With DFT-PBEsol, we obtain for Co1 Ni1 Ru1 Si6 in P3m1 (biaxial ε∥ = +3%, (0001) plane) an atomic volume of 13.8 Å^3/atom.
Calculations on ordered Ge₀.₅Si₂.₅N₄ in I4̄ with PET-MAD-S 1.6 (machine-learned potential) yield an atomic volume of 9.8 Å^3/atom.
Calculations on CsCl-type NiGa with DFT (LDA) yield an atomic volume of 11.6 Å^3/atom. As measured, NiGa (Pm-3m) has a volume of 12.09 Å³/atom (diffraction).
Calculations on manganese telluride in Cmcm with DFT-PBEsol yield an atomic volume of 20.7 Å^3/atom. Experimentally, MnTe (P63/mmc) has a volume of 26.62 Å³/atom (diffraction).
With DFT-PBE, we obtain for KCuZrS3 in Cmcm (+1% biaxial strain in the (100) plane) an atomic volume of 22.5 Å^3/atom.
Calculations on Au2ZnSnSe4 in I-42m with PET-OMAD-S (machine-learned potential) yield an atomic volume of 25.5 Å^3/atom.
With DFT (LDA), we obtain for GeBr4 in P-43m (+4.5% biaxial strain in the (001) plane) an atomic volume of 33.7 Å^3/atom. Experimentally, unstrained GeBr4 (P21/c) has a volume of 34.68 Å³/atom (93 K, diffraction).
Calculations on zinc tin nitride in P3m1 with DFT-PBEsol yield an atomic volume of 13.4 Å^3/atom.
With DFT-PBEsol, we obtain for magnesium tin nitride in R3m (P = 3 GPa) an atomic volume of 13.7 Å^3/atom.
Calculations on O7 Ta1 Y3 in C222₁ (biaxial ε∥ = -3%, (001) plane) with MACE-MPA-0 (machine-learned potential) yield an atomic volume of 13.2 Å^3/atom. As measured, unstrained O7 Ta1 Y3 (C2221) has a volume of 13.17 Å³/atom (diffraction).
With DFT-r2SCAN, we obtain for B2 N1 Sb1 in P3m1 an atomic volume of 12.1 Å^3/atom.
Calculations on Mn1 Os1 V1 Zr1 in F4̄3m with DFT-r2SCAN yield an atomic volume of 14.8 Å^3/atom.
Calculations on MgBeO2 in P3m1 with DFT (LDA) yield an atomic volume of 9.2 Å^3/atom.
Calculations on half-Heusler NbCoSn (biaxial ε∥ = +0.75%, (001) plane) with DFT-PBE yield an atomic volume of 17.9 Å^3/atom. In the lab, unstrained NbCoSn (F-43m) shows a volume of 17.53 Å³/atom (diffraction).
With DFT (LDA), we obtain for Ta5MoC6 in C2/m (at 5 GPa) an atomic volume of 10.5 Å^3/atom.
Calculations on LaAgOS in P3m1 (at 0.5 GPa) with PET-OMAD-S+D3(BJ) (machine-learned potential) yield an atomic volume of 20.7 Å^3/atom. Experiment gives LaAgOS (P4/nmm) at ambient pressure a volume of 18.53 Å³/atom (diffraction).
With DFT-PBEsol, we obtain for RuO2 in P42/mnm an atomic volume of 10.3 Å^3/atom. In the lab, it shows a volume of 10.46 Å³/atom (diffraction).
Calculations on As1 Br2 Rb1 Sn2 in P6̄m2 with DFT-PBEsol yield an atomic volume of 31.1 Å^3/atom.
Calculations on TiCo6Al6 in P6/mmm with SevenNet-l3i5 (machine-learned potential) yield an atomic volume of 12.8 Å^3/atom.
With Tersoff (force field), we obtain for ordered Ge₀.₃₇₅Si₀.₆₂₅ in Cm an atomic volume of 21.0 Å^3/atom.
With rigid-ion Morse (force field), we obtain for ordered BaZr₀.₅Ti₀.₅O₃ in P4/mmm (biaxial ε∥ = -0.5%, (110) plane) an atomic volume of 13.7 Å^3/atom.
With MACE-MPA-0 (machine-learned potential), we obtain for Co4 Ir1 Si10 in C2/m an atomic volume of 13.5 Å^3/atom.
With PBE+D3, we obtain for Bi2Se in P-3m1 (+2.4% uniaxial strain along [11-20]) an atomic volume of 31.6 Å^3/atom.
With DFT-PBEsol, we obtain for Al1 Bi2 Li1 Pb1 in Pmmm an atomic volume of 32.3 Å^3/atom.